{"compound": "SiC", "space_group": "P6_3/mmc", "measured": "SiC (β, cubic, F-43m): formation enthalpy -65.3 kJ/mol (298 K)", "method": "rev-vdW-DF2", "formation energy [eV per atom]": 0.3}
{"compound": "In2O3", "space_group": "Pbcn", "system": "+1% biaxial strain in the (001) plane", "measured": "In2O3 (Pbcn): a = 7.929, b = 5.482, c = 5.59 Å (powder, on the paper's own axes); unstrained In2O3 (bcc, Ia-3): density 7.18 g/cm³", "method": "DFT-r2SCAN", "lattice constant a [Å]": 8.071, "lattice constant b [Å]": 5.582, "lattice constant c [Å]": 5.572, "density [g/cm³]": 7.345, "mean distance to the nearest neighbour [Å]": 2.150, "shortest distance from In to its first shell of neighbours [Å]": 2.139}
{"compound": "BaAl2PbO6", "space_group": "P4/mmm", "method": "RPBE", "remark": "doubtful: it includes the strain energy of another functional's geometry", "formation energy [eV per atom]": -1.9}
{"compound": "In2Ga4NSb5", "space_group": "P3m1", "method": "DFT (LDA)", "formation energy [eV per atom]": 0.1}
{"compound": "Ga5AlN6", "space_group": "P31m", "system": "+4.5% biaxial strain in the (0001) plane", "method": "DFT (LDA)", "volume [Å³ per atom]": 12}
{"compound": "LiSi2N3", "space_group": "Cmc2_1", "system": "+3.38% shear deformation between [100] and [001]", "measured": "unstrained LiSi2N3 (Cmc21): optical gap 6.4 eV (the energy of exciton creation, at an unstated temperature, by diffuse reflectance)", "method": "HSE06@PBE", "calculated band gap [eV]": 6.5}
{"compound": "CdF2", "system": "ultrathin sheet", "method": "DFT-PBEsol", "electron affinity [eV]": 4.9}
{"compound": "Cd5ZnO6", "space_group": "Amm2", "method": "DFT-PBE", "remark": "doubtful: it includes the strain energy of another functional's geometry", "formation energy [eV per atom]": -1.1}